Computed values

1. ordered Mg$_{0.2}$Zn$_{0.8}$O (Imm2, orthorhombic), uniaxially strained by +1.2% along [010]: r2SCAN average volume per atom 12 Å³/atom
2. NaBiO3 (R3c), started as R3c: SevenNet-0 (machine-learned potential) average volume per atom 14 Å³/atom [measured: NaBiO3 (R-3): volume 14.30 Å³/atom (diffraction)]